TiCuAl2 [Cmmm], on the lattice of TiTaAl2
functional: WC
computed bandgap: 0.00 eV

WMo2 [P-3m1]
functional: optB88-vdW
remark: without LO-TO splitting
ω_max(Γ): 231 cm^-1

WHfS3Te [No. 187]
functional: LDA
near-Fermi-level density of states (DOS, window half-width ≈ 0.4 eV): 0.315 states/eV per atom

Sb4Se5S, freestanding sheet, +1.6% uniaxial strain in its plane, at right angles to a shortest lattice vector, other dimensions held
functional: PBEsol
reciprocal of the direction-averaged inverse hole effective mass: 0.737 m0
strain energy: 0.508 meV per atom
uniaxial stress (tension positive): 0.409 N/m

KCdBi [P4/nmm]
functional: r²SCAN
remark: without LO-TO splitting
ω_max(Γ): 130 cm^-1

ZrPtS2Se2, sheet, +3% uniaxial strain in its plane, at right angles to a shortest lattice vector
functional: PET-OMat-S+D3(BJ) (machine-learned potential)
strain energy: 4.681 meV per atom
uniaxial stress (tension positive): 1.416 N/m

tungsten titanium vanadium oxide (WTi2VO8) [No. 47]
functional: PW91
near-Fermi-level density of states (DOS, window half-width ≈ 0.4 eV): 0.481 states/eV per atom
near-E_F spin polarization: 57.11 %
max. atomic spin moment m_s: 1.304 μ_B

In6N5P [No. 8]
functional: PET-OMat-S (machine-learned potential)
volume per atom: 17.6 Å³ per atom

Hf-Cr-Ir compound Hf2Cr3Ir [No. 194]
functional: PBE
formation energy from the elements: -0.38 eV/atom

In2GaSb3 [P3m1]
functional: r²SCAN
remark: doubtful: it includes the strain energy of another functional's geometry
formation energy from the elements: -0.21 eV/atom

manganese cobalt sulfide (MnCoS2) [No. 166]
functional: CHGNet 0.3.0 (machine-learned potential)
volume per atom: 14.1 Å³ per atom

tungsten titanium oxide (WTiO4) [No. 65], -1% biaxial strain in the (010) plane
functional: PBE
longest O bond length in the first coordination shell: 2.029 Å
strain along the (010) plane normal: 0.412 %

InAlPSb [No. 156]
functional: LDA
remark: doubtful: the gap is so narrow that the bands may be crossed or inverted
computed bandgap: 0.11 eV

molybdenum rhenium telluride (MoReTe4) [No. 187]
functional: rev-vdW-DF2
near-Fermi-level density of states (DOS, window half-width ≈ 0.2 eV): 0.666 states/eV per atom

MnSO4 [No. 63], +0.8% uniaxial strain along [010]
functional: PBE
max. atomic spin moment m_s: 4.545 μ_B
strain energy: 0.100 meV per atom
σ_uniaxial (tensile > 0): 0.608 GPa
experimental value: MnSO4 (Cmcm): ordered moment 4.8 μB (for Mn, at 4.2 K, by neutron diffraction, on a polycrystal)

nickel oxide (NiO) [No. 64], on the lattice of SnO
functional: rVV10
mean nearest-neighbor separation: 1.938 Å
average distance from the Ni site to its 4 nearest neighbors: 2.185 Å

gallium aluminum phosphide (Ga2AlP3) [No. 156]
functional: HSE06@PBE
computed direct band gap: 2.842 eV

CrGeTe3, sheet, -1.2% biaxial strain in its plane
functional: PBEsol
max. atomic spin moment m_s: 2.979 μ_B
strain energy: 2.963 meV per atom
average in-plane stress (tensile positive): -0.970 N/m

VTaO4 [I-4m2], -2% biaxial strain in the (110) plane
functional: LAK
near-Fermi-level density of states (DOS, window half-width ≈ 0.2 eV): 0.059 states/eV per atom
near-E_F spin polarization: 99.73 %
max. atomic spin moment m_s: 1.876 μ_B
strain energy: 8.047 meV per atom
mean in-plane stress (negative in compression): -4.989 GPa

cadmium zinc oxide (CdZn4O5) [No. 160]
functional: BLYP
reciprocal of the direction-averaged inverse hole effective mass: 0.371 m0

hafnium zirconium titanium nitride (Hf2ZrTiN4) [No. 8], -3% biaxial strain in the (010) plane
functional: PBEsol
longest Hf bond length in the first coordination shell: 2.229 Å
strain along the (010) plane normal: 2.256 %

hafnium zirconium tin oxide (HfZrSnO6) [No. 156]
functional: r²SCAN
formation energy from the elements: -3.07 eV/atom

Ga8P5As3 [No. 6]
functional: HSE06@PBE
computed bandgap: 1.61 eV

In4Sb3Bi [P-4m2]
functional: PBE+D4
formation energy from the elements: -0.02 eV/atom

lanthanum cobalt arsenide (LaCo2As2) [No. 139], -1.5% biaxial strain in the (001) plane
functional: PBEsol
strain along the (001) plane normal: 3.320 %

rhombohedral BiFeO3 [R3c]
functional: HSEsol
computed bandgap: 3.25 eV

W-Mo-Pt compound WMoPt2 [No. 25]
functional: PBEsol
computed bandgap: 0.00 eV

hafnium zirconium titanium oxide (Hf2ZrTiO8) [No. 21], +2.4% biaxial strain in the (001) plane
functional: PET-OMAD-S (machine-learned potential)
volume per atom: 13.5 Å³ per atom

alpha-TiNBr [No. 59], -3% uniaxial strain along [001]
functional: PBE+D3(BJ)
computed direct band gap: 0.555 eV

titanium tantalum oxide (TiTaO4) [No. 65]
functional: PBE
near-Fermi-level density of states (DOS, window half-width ≈ 0.2 eV): 0.518 states/eV per atom
near-E_F spin polarization: 59.32 %
max. atomic spin moment m_s: 0.403 μ_B

BaSrCa2Ti4O12 [I4/mmm], +2% biaxial strain in the (001) plane
functional: CHGNet 0.3.0 (machine-learned potential)
volume per atom: 12.5 Å³ per atom

In4AsP3 [No. 6]
functional: GFN1-xTB (tight binding)
energy measured from that of the Cm ordering with an unlike-pair fraction of 42%: -0.296 meV per atom